compound, symmetry, case, functional, remark, result, experiment
CuLi4NBrCl, Imm2, -, r2SCAN meta-GGA, -, formation enthalpy -1.14 eV per atom, -
Hf2TeSe4S2, C2, -, r2SCAN+rVV10, without LO-TO splitting, top zone-centre optical mode 290 1/cm, -
Ni2ZrSi2, I4/mmm, under 2.5 GPa, DFT (PBEsol), -, volume per atom 13.2 Å^3/atom, Ni2ZrSi2 (I4/mmm) at ambient pressure: volume = 13.61 Å³/atom (diffraction)
Sn2MgSe3, P-3m1, -, PET-OMAD-S (machine-learned potential), -, volume per atom 24.4 Å^3/atom, -
Nb3Mo4Cu, I4/mmm, -, HSE06 hybrid DFT, without LO-TO splitting, top zone-centre optical mode 257 1/cm, -
HgAg2GeS2Te2, Fmm2, -, LAK, doubtful: the gap is so narrow that the bands may be crossed or inverted, computed min. direct gap 0.259 eV, -
Al2InN3, Imm2, -, r2SCAN meta-GGA, -, formation enthalpy -1.07 eV per atom, -
TiO2(B), C2/m, -, DFT (PBEsol), -, formation enthalpy -3.16 eV per atom, "TiO2 (rutile, P42/mnm): formation enthalpy = -944.6 kJ/mol (298.15 K)"
Cu3Au-type Ir3Ti, -, "biaxially strained by +2% in the (001) plane, cell otherwise fixed", r2SCAN meta-GGA, -, density of states N(E) averaged over approximately EF ± 0.2 eV 0.685 states/eV per atom; Fermi velocity averaged over the Fermi surface 4.703 10⁵ m/s; E_strain 24.33 meV atom⁻¹; mean in-plane stress σ∥ (positive = tensile) 12.89 GPa, -
In2BiSbTe6, Cm, -, rev-vdW-DF2, -, density of states N(E) averaged over approximately EF ± 0.2 eV 0.122 states/eV per atom, -
Cu2In4SbPTe4, C222, -, HSE06 hybrid DFT, -, formation enthalpy -0.37 eV per atom, -
3R β-CuCNS, -, uniaxial strain ∥ [11-20]: +2%, r2SCAN+D4, -, volume per atom 16.8 Å^3/atom, unstrained CuCNS (Pbca): volume = 16.53 Å³/atom (diffraction)